Co8O2(TeO6)(AsO4)2 (Cmce): calculated and measured properties

Volume: calculated: r²SCAN+U 11.27 Å³/atom | measured: 11.23 Å³/atom (diffraction)